We ran r²SCAN on Pb (Im$\bar{3}$m) and found that its average volume per atom is 30.7 Å^3/atom. Experiment gives Pb (Fm-3m) a volume of 30.33 Å³/atom (diffraction).
We ran SevenNet-0 (machine-learned potential) on Pb$_2$AsTaO$_6$ (Pmm2) (remark: doubtful: it relaxed to a cell whose proportions differ from the given one's by over 8%) and found that its average volume per atom is 16.3 Å^3/atom.
We ran SCAN on molybdenum tin sulfide (MoSnS$_4$) (P$\bar{4}$m2) and found that its density of states within about 0.2 eV of the Fermi energy is 0.780 states/eV per atom.
When rock salt VC is calculated with PBEsol, the mass per unit volume is 5.932 g/cm³, the average nearest-neighbor distance is 2.065 Å, the unit cell dimension a is 4.131 Å and the mean V-site bond distance (CN = 6) is 2.065 Å. In experiments on VC (Fm-3m), the density is 5.8 g/cm³ and a = 4.18 Å (NaCl type).
We ran PET-OMat-S (machine-learned potential) on intermetallic HfMn$_6$Sn$_6$ (P6/mmm) (-0.75% uniaxial deformation along [0001]) and found that its elastic strain energy is 0.620 meV atom⁻¹ and its longitudinal stress in uniaxial tension (+) or compression (−) is -1.526 GPa.
When rutile SnO$_2$ (+1% (110) biaxial strain) is calculated with AM05, the lowest optical-branch frequency at the BZ center (negative for an imaginary mode) is 118.6 cm-1.
When WTaNbMo3 (Cmm2) is calculated with r²SCAN, the average volume per atom is 16.4 Å^3/atom.
When titanium silicide (Ti$_2$Si) (Fd$\bar{3}$m) is calculated with PET-OMAD-S (machine-learned potential), the average volume per atom is 16.8 Å^3/atom.
We ran PET-OMAD-S (machine-learned potential) on hexagonal La2O3 (P-3m1) (-3% biaxial strain in the (0001) plane) (remark: doubtful: it relaxed to a cell whose proportions differ from the given one's by over 8%) and found that its average volume per atom is 15.6 Å^3/atom. Measurements on unstrained La2O3 (Ia-3) find a volume of 18.62 Å³/atom (diffraction).
When In$_3$Te$_2$S (I4/mmm) (pressure: 3 GPa) is calculated with r²SCAN, the density of states within about 0.2 eV of the Fermi energy is 0.391 states/eV per atom.
When BiPSeTe$_2$ (R3m) is calculated with HSE06 (remark: doubtful: the gap is so narrow that the bands may be crossed or inverted), the calculated band gap is 0.05 eV.
We ran LDA on intermetallic CuCoPtNi (Pmmm) (+0.75% (100) biaxial strain) and found that its density of states at the Fermi level is 1.447 states/eV per atom, its mean Fermi velocity ⟨v$_F$⟩ is 2.458 10⁵ m/s, its spin polarisation of the electronic states near the Fermi level is -62.58 %, its maximum atom-resolved spin moment is 1.651 μB, its elastic strain energy is 1.014 meV atom⁻¹ and its average in-plane stress (tensile positive) is 1.812 GPa.